First-principles data

CrSiTe3 [#148], ε_[1-100] = +2.4%, uniaxial; rVV10; highest spin moment of any atom: 3.131 μ_B; strain-induced change in total energy: 3.926 meV/atom; uniaxial stress (tension positive): 1.823 GPa [measured: unstrained CrSiTe3 (rhombohedral van der Waals layered, R-3): ordered moment 2.8 μB (single crystal, for Cr, 2 K, isothermal magnetization)]
NaMnSb [#129]; HLE17; highest spin moment of any atom: 4.385 μ_B [measured: ordered moment 4.08 μB (for Mn, at 24 K, by neutron diffraction)]
Sr2MnZnO2Te2 [Cm]; HLE17; highest spin moment of any atom: 4.377 μ_B
TiVBr6 [#162]; PBEsol+SOC; highest spin moment of any atom: 2.183 μ_B; largest single-atom μ_orb (magnitude): 0.018 μ_B
Rb2CrF5 [#123], (001) in-plane biaxial strain of +4.5%; rMGGAC; highest spin moment of any atom: 2.847 μ_B
Sr2FeO2F2 [#139]; hybrid DFT (HSE06); highest spin moment of any atom: 3.570 μ_B
FePtNi2N [#123]; M06-SX (remark: not the ground state); highest spin moment of any atom: 3.621 μ_B
Ag2MnSnS4 [#121]; N12; highest spin moment of any atom: 3.998 μ_B
Ag2RuBr6 [#148]; r2SCAN+rVV10; highest spin moment of any atom: 1.145 μ_B
HfVBr6 [#162]; optPBE-vdW; highest spin moment of any atom: 2.440 μ_B
LuNiF6 [#148], using the LuRhF6 cell parameters; hybrid DFT (HSE06); highest spin moment of any atom: 0.888 μ_B
BeCuF4 [#14]; DFT (r2SCAN); highest spin moment of any atom: 0.795 μ_B
V3S5Se [#156], using the Mo3S5Se cell parameters; HSE06+D3(BJ); highest spin moment of any atom: 1.040 μ_B
stannite-type Cu2MnSnS4, (110) in-plane biaxial strain of +1%; hybrid DFT (HSE06); highest spin moment of any atom: 4.475 μ_B; strain-induced change in total energy: 1.517 meV/atom; ⟨σ∥⟩ (tension positive): 1.168 GPa [measured: unstrained Cu2MnSnS4 (I-42m): ordered moment 4.28 μB (single crystal, for Mn, 2 K, single-crystal neutron diffraction)]
ilmenite-type NaMnCl3, (11-20) in-plane biaxial strain of +3%; optB86b-vdW; highest spin moment of any atom: 4.443 μ_B
VTe2 [#187], (0001) in-plane biaxial strain of +2%; LDA (VWN); highest spin moment of any atom: 0.899 μ_B
Ba2IrNiO6 [#225], biaxially strained by +3% in the (001) plane, cell otherwise fixed; DFT (r2SCAN); highest spin moment of any atom: 1.754 μ_B
RbOsF6 [#148]; MS0; highest spin moment of any atom: 2.262 μ_B
OsNO2F6 [#65], under an applied pressure of 6 GPa; r2SCAN+D3(BJ) (remark: doubtful: differences from other cells or methods may come from unequal k-meshes, smearings or other settings); highest spin moment of any atom: 1.637 μ_B
CuZnSn2O6 [R3]; DFT (r2SCAN); highest spin moment of any atom: 0.691 μ_B
VClBr3 [Pmn21]; r2SCAN+D3(BJ); highest spin moment of any atom: 0.968 μ_B
Cd2Mn5Te7 [#160]; hybrid DFT (HSE06) (remark: not the ground state); highest spin moment of any atom: 4.706 μ_B
IrWO4 [#109]; optB86b-vdW (remark: doubtful: a missing or small moment may come from starting with too little spin, or none); highest spin moment of any atom: 0.000 μ_B
MnTiF6 [#148], using the MnNiF6 cell parameters; BLYP; highest spin moment of any atom: 4.444 μ_B
TaFe2Al [#225], using the VFe2Al cell parameters; DFT (r2SCAN); highest spin moment of any atom: 0.000 μ_B
MnCr2SnO6 [#146]; TASK; highest spin moment of any atom: 4.582 μ_B
RbCrS2 [#160], (10-10) in-plane biaxial strain of -2%; MS-PBEl; highest spin moment of any atom: 3.044 μ_B; strain-induced change in total energy: 6.793 meV/atom; ⟨σ∥⟩ (tension positive): -2.486 GPa
Sr3MgCo2O6 [#5]; rev-vdW-DF2 (remark: not the ground state); highest spin moment of any atom: 2.394 μ_B
CuF3 [C2/m], -0.8% biaxial strain in the (001) plane; HSE06+D3(BJ); highest spin moment of any atom: 1.286 μ_B; strain-induced change in total energy: 0.815 meV/atom; ⟨σ∥⟩ (tension positive): -1.342 GPa
CrO2 [#225], using the WO2 cell parameters; GAM; highest spin moment of any atom: 2.949 μ_B
D03-ordered Fe3Al, (001) in-plane biaxial strain of +2%; DFT (LDA) (remark: doubtful: the run may have ended in a false, metastable or unconverged electronic or spin state); highest spin moment of any atom: 2.057 μ_B [measured: unstrained Fe3Al (Fm-3m): ordered moment 1.46 μB (for Fe, Fe II site, average)]
RbCeS2 [#166], ε_[1-100] = +2.4%, uniaxial; BEEF-vdW; highest spin moment of any atom: 1.002 μ_B